PbSrHf2O6 (space group P4/mmm, #123) by PBE -> volume 14 Å³/atom
Sb2Se2Te (space group R-3m, #166) by PBE+D4 -> volume 28 Å³/atom; vs experiment: Sb2Se2Te (R3m): volume = 28.79 Å³/atom (diffraction)
HfGe3Si4O16 (space group P1, #1) by PBEsol -> volume 17 Å³/atom
LiS (space group P63/mmc) by PBEsol -> volume 16 Å³/atom
K5NaMnCl8 (space group Immm, #71) by PET-OMat-S (machine-learned potential) -> volume 32 Å³/atom
Rb4PdPtC4 (space group C2/m, #12) by PBE -> volume 27 Å³/atom
SnGe2Te3 (space group Cm, #8) by PET-MAD-S 1.6 (machine-learned potential) -> volume 30 Å³/atom
zinc-blende CdO by RPBE -> volume 17 Å³/atom; vs experiment: CdO (Fm-3m): volume = 12.94 Å³/atom (diffraction)